When zinc blende GaP is calculated with RPBE, the ν (Hill average) is 0.215, the Vickers hardness (empirical model) is 7.507 GPa, the isotropic aggregate VP is 5.918 km/s, the speed of sound (shear waves, polycrystal) is 3.565 km/s and the elastic Debye temperature θD is 422.9 K. In experiments on it, the Poisson's ratio is 0.31 (single crystal), the Knoop hardness is 9.5 GPa, the longitudinal speed of sound is 6.3 km/s, the transverse speed of sound is 3.75 km/s and the Debye temperature is 446 K (sphalerite).
We ran DFT-PBE on Al2GeSiY2 (C2/m) ((100) plane strained biaxially by +1.5%) and found that its computed bandgap energy is 0.00 eV.
We ran PBE+D3(BJ) on MoReS3Se (P3m1) (+3.6% biaxial strain in (0001), no Poisson relaxation) and found that its largest on-site spin moment is 0.429 μB, its strain energy is 20.71 meV/atom and its ⟨σ∥⟩ (tension positive) is 4.817 GPa.
When SiGe (P3m1) (-1% uniaxial strain along [0001]) is calculated with PET-OMAD-S (machine-learned potential), the lowest zone-center optical phonon frequency (negative if imaginary) is 58.68 cm⁻¹.
We ran DFT-PBE on Zr3Sc intermetallic (Pm-3m) (lattice parameters set to CeZr3 values) (remark: doubtful) and found that its N(EF) is 1.763 states/eV per atom.
When As2Cl2InTa (Pm) is calculated with DFT (LDA) (remark: doubtful: it includes the strain energy of another functional's geometry), the formation energy from the elements is -0.46 eV/atom.
We ran DFT-PBE on SnSi6C7 (I-4m2) (+2% biaxial strain in the (001) plane) and found that its out-of-plane strain normal to (001) is -1.430 %.
When BaBi2Pb intermetallic (P4/mmm) is calculated with PET-OMat-S (machine-learned potential), the formation energy from the elements is -0.41 eV/atom.
When copper chromium vanadium oxide (CuCrV2O8) (C2/m) is calculated with PBE+U, the formation energy from the elements is -1.97 eV/atom.
When yttrium lutetium fluoride (YLuF6) (P2/m) is calculated with DFT-PBE (remark: doubtful), the harmonic mean of the directional hole effective masses is 2.216 m0.
We ran DFT-PBE on AuCuNiSn intermetallic (F-43m) and found that its cell volume per atom is 15.9 Å³/atom.
When gahnite (Al2O4Zn) (+3% biaxial strain in (001), no Poisson relaxation) is calculated with HSE06@PBE, the computed lowest direct bandgap is 5.162 eV.
When LiNbO3-type MgO3Si is calculated with DFT-PBEsol, the lowest zone-center optical phonon frequency (negative if imaginary) is 268.4 cm⁻¹, the relative permittivity εr (electronic contribution, averaged over directions) is 3.352, the isotropically averaged refractive index n(λ → ∞) is 1.831 and the birefringence (ne − no) is 0.008. Experiment gives MgO3Si (Pbca) an electronic permittivity of 2.69 (along b, 60 K, polarised infrared reflectance). Experiment gives MgO3Si (enstatite, Pbca) a size of the birefringence of 0.01 (at 589 nm). Experiment gives MgO3Si (phase not stated) a refractive index of 1.65 (at 589 nm).
When AsF6K (R-3) is calculated with DFT (r2SCAN), the length of lattice vector a is 7.306 Å, the c lattice constant is 7.172 Å, the mass density is 3.427 g cm⁻³ and the mean NN distance is 1.880 Å. In experiments on AsF6K (R-3), a = 7.348, c = 7.274 Å (291 K, diffraction).
When BaCaOSe (P4/mmm) is calculated with GLLB-SC, the effective mass of electrons is 0.44 m0.
When SnMoSe4 (P2/m) is calculated with DFT (LDA), the cell volume per atom is 22.6 Å³/atom.
We ran DFT-PBEsol on AsCa3Li3PSb (P-6) and found that its mass density is 3.204 g cm⁻³, its mean NN distance is 2.827 Å, its length of lattice vector a is 7.182 Å, its c lattice constant is 4.278 Å and its ⟨d⟩ from the Li site to its 12 NNs is 3.081 Å.
We ran MACE-MPA-0 (machine-learned potential) on Nb6PtAl (Pm-3) and found that its cell volume per atom is 17.6 Å³/atom.
When Al2AsGaN2 (P3m1) is calculated with DFT-PBE, the computed bandgap energy is 0.00 eV.
When GeO4Si (C2) (uniaxial ε_[100] = +2.4%, ε⊥ = 0) is calculated with optB88-vdW, the effective mass of electrons is 1.44 m0.
When scandium gallium nitride (ScGa3N4) (Pm-3m) is calculated with DFT-PBEsol (remark: without LO-TO splitting), the ω_max(Γ) is 568 cm⁻¹.
We ran PET-OMat-S (machine-learned potential) on VW2N3 (R32) (+1.2% biaxial strain in the (0001) plane) and found that its strain energy is 6.079 meV/atom and its ⟨σ∥⟩ (tension positive) is 8.100 GPa.
We ran EAM (force field) on NiCu2Al2 (R3m) (remark: doubtful: it relaxed to a cell whose proportions differ from the given one's by over 8%) and found that its stiffness matrix element C44 is 23.39 GPa, its ν (Hill average) is 0.358, its isotropic aggregate VP is 4.386 km/s, its speed of sound (shear waves, polycrystal) is 2.062 km/s and its elastic Debye temperature θD is 288.9 K.
We ran PW91 on silver gallium oxide (AgGaO2) (R3m) (remark: doubtful) and found that its near-Fermi-level density of states (DOS, window half-width ≈ 0.2 eV) is 0.218 states/eV per atom.